bismuthinite (Bi2S3) (space group Pnma, no. 62)
functional: vdW-DF3-opt2
B0: 39 GPa
experiment: bulk modulus 36.6 GPa

cubanite (CuFe2S3) (space group Pnma)
functional: rVV10
B0: 67 GPa
experiment: bulk modulus 55.3 GPa (cubanite, single crystal, isothermal, pressure derivative assumed 4, static compression)

hexagonal ReB2
functional: optB86b-vdW
B0: 342 GPa
experiment: bulk modulus 360 GPa (hexagonal ReB2, synchrotron powder XRD in diamond anvil cell)

hydroxyl topaz (Al2SiO6H2) (space group Pnma, no. 62)
functional: rVV10
B0: 151 GPa

half-Heusler CoHfSb (space group F-43m, no. 216)
functional: HSE06
B0: 158 GPa

C15 ZrFe2 (space group Fd-3m)
functional: rVV10
B0: 156 GPa
experiment: bulk modulus 148.2 GPa (C15, 0.9% porosity, ultrasonic velocities)

AlTa2C MAX phase
functional: HSE06+D3
B0: 226 GPa
experiment: bulk modulus 251 GPa (MAX phase)

GaTi2N (space group P63/mmc, no. 194)
functional: SCAN
B0: 176 GPa
experiment: bulk modulus 189 GPa (anvil cell compression)

O'3-NaNiO2 (space group C2/m)
functional: HSEsol
B0: 140 GPa
experiment: bulk modulus 119.6 GPa (monoclinic Jahn-Teller distorted layered, 290 K, high-pressure neutron powder diffraction)

rocksalt LiBr (space group Fm-3m, no. 225)
functional: SCAN
B0: 29 GPa
experiment: bulk modulus 23.8 GPa (NaCl structure, 298 K, adiabatic)

L12 Pt3Co
functional: r2SCANh
B0: 240 GPa

α-BiB3O6 (space group C2)
functional: vdW-DF3-opt2
B0: 47 GPa
experiment: bulk modulus 38 GPa (high-pressure powder XRD)

CuMnO2 (space group C2/m)
functional: r2SCAN+U, Reuss's bound at 300 K
B0: 105 GPa
experiment: bulk modulus 116 GPa (monoclinic distorted delafossite, powder, synchrotron XRD in diamond anvil cell)

Fe5Y3O12 (space group Ia-3d, no. 230)
functional: r2SCAN+rVV10
B0: 170 GPa
experiment: bulk modulus 163.97 GPa (garnet, cubic, 293 K, adiabatic, from single-crystal elastic constants, ultrasonic pulse)

rock-salt BaSe (space group Fm-3m)
functional: rVV10
B0: 39 GPa
experiment: bulk modulus 36 GPa (rock-salt)

IrCaO3 (space group Cmcm, no. 63)
functional: vdW-DF2
B0: 146 GPa
experiment: bulk modulus 181 GPa (single crystal, single-crystal compression to 8 GPa)